| formula | space group | case | functional | remark | result | measured |
|---|---|---|---|---|---|---|
| tetragonal ZrO2 | - | - | DFT (PBEsol) | - | V/N 11 Å3/atom | volume = 11.13 Å³/atom (diffraction) |
| InSn | P-3m1, no. 164 | m/n superlattice, m = 4, n = 4 | DFT (PBEsol) | - | V/N 26 Å3/atom | - |
| HfTiZr2Ta4Ge4 | P4mm, no. 99 | m/n superlattice, m = 2, n = 2 | PET-MAD-S 1.6 (machine-learned potential) | - | V/N 18 Å3/atom | - |
| ordered Zn0.5Cd0.5Se | R3m, no. 160 | m/n superlattice, m = 2, n = 2 | PET-MAD-S 1.6 (machine-learned potential) | - | shear modulus (VRH average) 20.56 GPa; Hill Young's modulus EH 54.63 GPa; isotropic Poisson ratio (VRH) 0.328; isotropic aggregate VP 3.852 km s⁻¹; polycrystalline transverse sound velocity 1.947 km s⁻¹; θD from elastic constants 220.2 K | - |
| Ti2ZnCdMg4 | P4/mmm | 2 + 2 superlattice | SevenNet-0 (machine-learned potential) | - | formation energy per atom 0.1 eV/atom | - |
| cubic perovskite YAlO3 | - | - | SevenNet-l3i5 (machine-learned potential) | - | shear modulus (VRH average) 122.9 GPa; Hill Young's modulus EH 305.8 GPa; elastic stiffness coefficient c11 336.1 GPa; elastic stiffness coefficient c12 130.9 GPa; elastic stiffness coefficient c44 138.6 GPa; maximum zone-centre phonon frequency ω_max of the modelled cell 726.0 1/cm | - |
| La2Ir3NiAs4 | P-4m2, no. 115 | - | MS-PBEl | - | computed energy gap 0.0 eV | - |
| Mo2RhCo | I4/mmm | - | hybrid DFT (HSE06) | - | V/N 13 Å3/atom | - |
| Co2Ni3Pt3Al4 | Pc | 2 + 2 superlattice | DFT (r2SCAN) | doubtful: it includes the strain energy of another functional's geometry | formation energy per atom -0.5 eV/atom | - |
| Nb2IrPtSi2 | P21/c, no. 14 | m/n superlattice, m = 2, n = 2 | HSE12 | - | V/N 15 Å3/atom | - |
| YScTa2Ir4Sb4 | Pm, no. 6 | m/n superlattice, m = 1, n = 1 | DFT (r2SCAN) | doubtful: the result may have an error that comes from the set-up or the analysis | hole effective mass (harmonic mean over directions) 0.680 mₑ | - |
| CuSbTe2 | R-3m, no. 166 | - | DFT (r2SCAN) | - | formation energy per atom 0.1 eV/atom | - |
| HfTi2N | Cmc21, no. 36 | - | SevenNet-0 (machine-learned potential) | - | shear modulus (VRH average) 31.47 GPa; Hill Young's modulus EH 87.09 GPa; maximum zone-centre phonon frequency ω_max of the modelled cell 526.5 1/cm; isotropic Poisson ratio (VRH) 0.384; isotropic aggregate VP 4.593 km s⁻¹; polycrystalline transverse sound velocity 1.994 km s⁻¹ | - |
| Hf4C2TeSe | R3m, no. 160 | m/n superlattice, m = 2, n = 2 | DFT (r2SCAN) | - | mass density 11.77 g/cm3; average nearest-neighbour interatomic distance 2.441 Å; unit-cell parameter a 3.459 Å; unit cell dimension c 77.18 Å; average distance from Se to its 6 nearest neighbors 2.775 Å; average distance from Te to its 6 nearest neighbors 2.930 Å | - |
| SrY2Se2S2 | P2/m, no. 10 | m/n superlattice, m = 1, n = 1 | MS2 | doubtful | hole effective mass (harmonic mean over directions) 0.616 mₑ | - |
| WPt2Co | Cmcm, no. 63 | - | DFT (r2SCAN) | - | total magnetic moment per atom 0.4 Bohr magnetons per atom | - |
| GeP | - | free-standing 2D crystal, 2L, parallel orientation, P eclipsing P | HSE06+D3 | - | unit-cell parameter a 3.614 Å; average nearest-neighbour interatomic distance 2.332 Å; out-of-plane distance between the outermost atoms 13.08 Å; center-to-center interlayer distance 8.548 Å | - |
| Nb5Ru | C2/m, no. 12 | - | DFT (r2SCAN) | - | average distance from Nb to its 8 nearest neighbors 2.819 Å | - |
| TaVNi6 | P21/m | 2 + 2 superlattice | TM | doubtful: it includes the strain energy of another functional's geometry | formation energy per atom -0.3 eV/atom | - |
| TiTaCu | P4/nmm, no. 129 | - | hybrid DFT (HSE06) | - | electronic DOS in a window of about ±0.4 eV centered on the Fermi energy 0.748 states/eV per atom | - |
| Ru6Co4CuNi | P3m1, no. 156 | m/n superlattice, m = 1, n = 1 | DFT (r2SCAN) | - | total magnetic moment per atom 0.7 Bohr magnetons per atom | - |
| HfTi2AlN | Cmcm | - | DFT (r2SCAN) | - | computed energy gap 0.0 eV | - |
| AuAlZn | P4/nmm | 3 + 3 superlattice | DFT (r2SCAN) | - | electronic DOS in a window of about ±0.4 eV centered on the Fermi energy 0.323 states/eV per atom | - |
| L12 Ni3Ge | Pm-3m, no. 221 | - | LAK | - | formation energy per atom -0.2 eV/atom | formation enthalpy = -117 kJ/mol, or -0.303 eV/atom |
| La2FeRuAl6 | P4/mmm, no. 123 | m/n superlattice, m = 2, n = 2 | DFT (r2SCAN) | - | formation energy per atom -0.4 eV/atom | - |
| Sr2AgPdAu8 | P-6m2, no. 187 | m/n superlattice, m = 1, n = 1 | rSCAN | doubtful | electronic DOS in a window of about ±0.4 eV centered on the Fermi energy 0.301 states/eV per atom | - |
| Ta2Te2Se3S3 | C2, no. 5 | m/n superlattice, m = 2, n = 2 | DFT (PBEsol) | - | average distance from Se to its 3 nearest neighbors 2.659 Å; average distance from S to its 3 nearest neighbors 2.560 Å | - |
| K6OSeS | P-3m1, no. 164 | m/n superlattice, m = 2, n = 2 | DFT (PBEsol) | - | formation energy per atom -1.1 eV/atom | - |
| Cr3Ge | Pm-3n, no. 223 | - | RPA@r²SCAN | - | formation energy per atom -0.1 eV/atom | - |
| Nb6TlIn | Pm-3 | 1 + 1 superlattice | SevenNet-0 (machine-learned potential) | - | formation energy per atom 0.1 eV/atom | - |
| Zr2PtCo3Si2Ge2 | Pm, no. 6 | m/n superlattice, m = 2, n = 2 | hybrid DFT (HSE06) | - | computed energy gap 0.0 eV | - |
| Cu2AlB2 | Cmmm, no. 65 | - | DFT (r2SCAN) | - | mass density 5.555 g/cm3; average nearest-neighbour interatomic distance 2.017 Å; unit-cell parameter a 3.065 Å; b 10.13 Å; unit cell dimension c 3.382 Å; average distance from Cu to its 6 nearest neighbors 2.402 Å | - |